crystal & space group & system & theory & remark & ω_max(Γ) [cm-1] & lab value \\
\hline
ScInAlN3 & P3m1 & +1% biaxial strain in the (0001) plane, other dimensions held & DFT (PBEsol) & without LO-TO splitting & 646 & - \\
CoPtNi2 & C2/m, No. 12 & - & MACE-MPA-0 (machine-learned potential) & without LO-TO splitting & 238 & - \\
Fe7Mn & P-6m2 & - & MEAM (force field) & without LO-TO splitting & 256 & - \\
SnSSe & P2/m, No. 10 & - & PBE+D3(BJ) & without LO-TO splitting & 303 & - \\
Ag5PS4I2 & Amm2, No. 38 & - & r2SCAN+D3(BJ) & without LO-TO splitting & 512 & - \\
Na4RuO4 & I4/m, No. 87 & - & SevenNet-0 (machine-learned potential) & without LO-TO splitting & 583 & - \\
lonsdaleite germanium & - & +0.5% uniaxial strain along [11-20] & DFT (LDA) & without LO-TO splitting & 297 & unstrained Ge (4-layer polytype, P63/mmc): highest zone-centre phonon = 299 cm⁻¹ (powder, Raman) \\
InGaAl2Sb4 & Pmm2 & - & DFT (PBEsol) & without LO-TO splitting & 315 & - \\
InAl5P6 & P3m1, No. 156 & - & DFT (PBEsol) & without LO-TO splitting & 468 & - \\
Sr2ZnN2 & I4/mmm & +2% biaxial strain in the (001) plane & DFT (PBEsol) & without LO-TO splitting & 671 & - \\
ordered Mg0.5Cd0.5 & Fd-3m, No. 227 & - & DFT (r2SCAN) & without LO-TO splitting & 226 & - \\
low cristobalite (silica) & - & - & Vashishta (force field) & without LO-TO splitting & 593 & highest zone-centre phonon = 1196 cm⁻¹ (powder, infrared spectroscopy) \\
bismuth (Bi) & I41/amd, No. 141 & - & PET-OMAD-S (machine-learned potential) & without LO-TO splitting & 74 & Bi (phase not stated): highest zone-centre phonon = 97 cm⁻¹ (single crystal, A1g mode, Raman spectroscopy) \\
Mg2HgSeTe2 & I-4m2, No. 119 & +1.2% biaxial strain in the (001) plane & PET-MAD-S 1.6 (machine-learned potential) & without LO-TO splitting & 281 & - \\
Hg2SbBr & P3m1, No. 156 & - & MACE-MPA-0 (machine-learned potential) & without LO-TO splitting & 105 & - \\
CuPt-ordered GaP0.5As0.5 & R3m, No. 160 & - & SevenNet-l3i5 (machine-learned potential) & without LO-TO splitting & 326 & - \\
MgNi2O4 & Fd-3m, No. 227 & - & MACE-MPA-0 (machine-learned potential) & without LO-TO splitting & 558 & - \\
ordered Al0.75In0.25N & Pm-3m, No. 221 & -3% uniaxial strain along [110], other dimensions held & PET-OMat-S (machine-learned potential) & without LO-TO splitting & 787 & - \\
Cu2GaScO4 & P-3m1, No. 164 & - & DFT (PBEsol) & without LO-TO splitting & 744 & - \\
ZrBeSi & P63/mmc, No. 194 & -1.5% biaxial strain in the (10-10) plane & DFT (PBEsol) & without LO-TO splitting & 693 & - \\
stannite Cu2HgGeS4 & - & +1.5% biaxial strain in the (001) plane & SevenNet-0+D3(BJ) (machine-learned potential) & without LO-TO splitting & 348 & - \\
ordered Mg0.375Hg0.625S0.875Se0.125 & P3m1, No. 156 & - & MACE-MPA-0 (machine-learned potential) & without LO-TO splitting & 339 & - \\
MgHg3Zn2S6 & P3m1, No. 156 & - & PET-MAD-S 1.6 (machine-learned potential) & without LO-TO splitting & 384 & - \\
ordered HgSe0.4Te0.6 & Cm, No. 8 & - & SevenNet-0 (machine-learned potential) & without LO-TO splitting & 148 & - \\
ordered MnSe0.5Te0.5 & P-6m2, No. 187 & - & PET-OMat-S (machine-learned potential) & without LO-TO splitting & 161 & - \\
aluminum phosphate (AlPO4) & I-4, No. 82 & - & DFT (PBE) & without LO-TO splitting & 1090 & - \\
WVGe2 & Pmm2, No. 25 & - & PET-OMAD-S (machine-learned potential) & without LO-TO splitting & 341 & - \\
bismuth antimonate (BiSbO4) & Cmmm, No. 65 & - & DFT (PBEsol) & without LO-TO splitting & 688 & BiSbO4 (C2/c): highest zone-centre phonon = 783 cm⁻¹ (powder, Raman) \\
CaPbHf2O6 & Amm2, No. 38 & - & SevenNet-0 (machine-learned potential) & without LO-TO splitting & 758 & - \\
AuNiB & Pmn21, No. 31 & - & WC & without LO-TO splitting & 590 & - \\
hcp gold & P63/mmc, No. 194 & - & DFT (PBEsol) & without LO-TO splitting & 146 & - \\
ordered Cd0.5Zn0.5S & P3m1, No. 156 & - & PBE+D3(BJ) & without LO-TO splitting & 326 & - \\